Simulation summary

| Compound | Symmetry | Case | Theory | Remark | Result | experiment |
|---|---|---|---|---|---|---|
| Ca2ZnN2 | I4/mmm, No. 139 | - | DFT-PBEsol | - | volume 15.7 Å³/atom | volume = 16.26 Å³/atom (diffraction) |
| antiperovskite Ca3PbO | Pm-3m, No. 221 | O-site P (P_O), 1 in every 7 substituted | DFT-PBEsol | - | substitution energy 4.97 eV | - |
| HfSn2GeO8 | Pmmm, No. 47 | - | DFT-PBEsol | - | computed band gap 1.23 eV | - |
| ferroelectric lithium tantalate | - | (11-20) face, 10.4 Å thick film | HSE06@PBE | - | ionization energy 7.86 eV | - |
| LiPt2 | Fd-3m, No. 227 | Li-site Bi (Bi_Li), 25% Bi-doped | DFT-PBEsol | - | density of states within about 0.4 eV of the Fermi level 0.489 states/eV per atom | - |
| LaAu | Cmcm, No. 63 | (010) face, 17.0 Å thick film | PET-OMAD-S (machine-learned potential) | - | surface energy 0.61 J/m2 | - |
| InGaScAlO6 | Cm | - | DFT-PBEsol | doubtful: it includes the strain energy of another functional's geometry | energy of formation -2.43 eV/atom | - |
| cubic indium nitride | - | (110) face, 5.3 Å thick film | DFT-r2SCAN | - | surface energy 1.57 J/m2 | - |
| HfMoN2 | P-6m2, No. 187 | (11-20) face, 6.0 Å thick film | DFT-PBE | doubtful: it includes the strain energy of another functional's geometry | surface energy 1.56 J/m2 | - |
| TaMoC2 | Imm2, No. 44 | - | DFT-PBEsol | - | volume 10.7 Å³/atom | - |
| massicot (lead(II) oxide) | - | freestanding sheet, layer number N = 1 | PBE+D3(BJ) | - | hole mass (harmonic mean over directions) 1.386 m_e | - |
| silicon | - | (001) face, hydrogen-terminated film, 10.9 Å thick | DFT-r2SCAN | - | ionization energy 5.18 eV | - |
| hexagonal diamond tin | - | (0001) face, hydrogen-terminated film, 15.2 Å thick | DFT-r2SCAN | - | ionization energy 4.51 eV | - |
| beta-gallium oxide | C2/m, No. 12 | (100) face, 17.9 Å thick film | PW91 | - | ionization energy 7.05 eV | - |
| TiSnS2Se2 | Cm, No. 8 | freestanding sheet, layer number N = 1 | r2SCAN+rVV10 | - | density of states within about 0.2 eV of the Fermi level 0.183 states/eV per atom | - |
| Cd2Al5 | I4/mmm, No. 139 | - | revPBE+D3(BJ) | - | density of states within about 0.4 eV of the Fermi level 0.373 states/eV per atom | - |
| ScSbSe2Te | R3m, No. 160 | - | DFT-HSE06 | - | computed smallest direct gap 0.756 eV | - |
| La2MnFeSi2 | P-4m2, No. 115 | - | PET-OMat-S (machine-learned potential) | - | volume 20.6 Å³/atom | - |
| BaAlSi | P-6m2, No. 187 | Ba-site Ca (Ca_Ba), 1 in every 8 substituted | optB88-vdW | - | density of states within about 0.4 eV of the Fermi level 0.487 states/eV per atom | - |
| BiSb5Se3Te6 | Cm | sheet, 1 layer | PBE+D3(BJ) | - | mean distance to the nearest neighbour 2.982 Å; height between the outermost atoms 7.167 Å; lattice constant a 4.182 Å; lattice constant b 21.74 Å | - |
| barium trisulfide | P-421m, No. 113 | - | DFT-PBEsol | - | energy of formation -1.17 eV/atom | - |
| silver indium telluride | R3m, No. 160 | (11-20) face, 4.7 Å thick film | DFT-PBEsol | - | computed band gap 1.55 eV | bulk AgInTe2 (I-42d): band gap = 1.0 eV (approximate) |
| ordered BiSbSe1.5Te1.5 | Cm, No. 8 | - | PBE+D3(BJ) | - | lattice constant a 19.62 Å; lattice constant b 4.204 Å; lattice constant c 7.283 Å; density 7.137 g/cm³; mean distance to the nearest neighbour 2.933 Å; β of the conventional cell 97.17 ° | - |
| CoPdGeSi | P21, No. 4 | - | DFT-PBEsol | - | volume 13.0 Å³/atom | - |